Simulation summary

At the HSE06 level, MgHfF6 (R-3) (remark: without LO-TO splitting) shows a highest zone-center phonon frequency of 663 cm-1. At the PBEsol level, WZrC2 (P-6) (at the lattice parameters of WTiC2) shows a density of states within about 0.4 eV of the Fermi level of 0.510 states/eV per atom. According to r2SCAN, c-Zr3N4 (I-43d) (biaxially strained by +1% in the (110) plane, cell otherwise fixed) has a lowest optical phonon at the zone centre (negative if imaginary) of 117.8 cm⁻¹. In experiments on unstrained InAs (F-43m), the volume is 27.79 Å³/atom (diffraction). According to SCAN0, wurtzite InAs (P63mc) (under uniaxial strain of +1.6% in the [0001] direction) has a volume of 27.9 Å³/atom. At the r2SCAN level, IrRuO4 (Cmmm) (1:1 superlattice) shows a volume of 10.5 Å³/atom. According to AM05, ordered Hf0.5Ti0.5GeC2 (P3m1) has a formation energy of 0.27 eV/atom. According to rSCAN, Si3Ge2Sn (P3m1) (under uniaxial strain of -2.4% in the [0001] direction) has a calculated band gap of 0.15 eV. According to PBEsol, Ca4Si2Se7S (Pm) (+0.8% biaxial strain in the (100) plane) has a volume of 24.9 Å³/atom. At the HSE06 level, TaTiZnGa (I-4m2) shows a lowest optical phonon at the zone centre (negative if imaginary) of 137.7 cm⁻¹. At the r2SCAN level, MgHf2Sn (P4/mmm) shows a resistivity times mean free path, ρλ (in the basal plane) of 10.08 10⁻¹⁶ Ω m² and a resistivity times mean free path, ρλ (along c) of 13.98 10⁻¹⁶ Ω m². According to r2SCAN, TaMo2W3 (P4/mmm) (at the lattice parameters of TaNb2W3) has a calculated band gap of 0.00 eV. According to HSE06, BeZnSnPbAs4 (I-4) has a volume of 24.3 Å³/atom.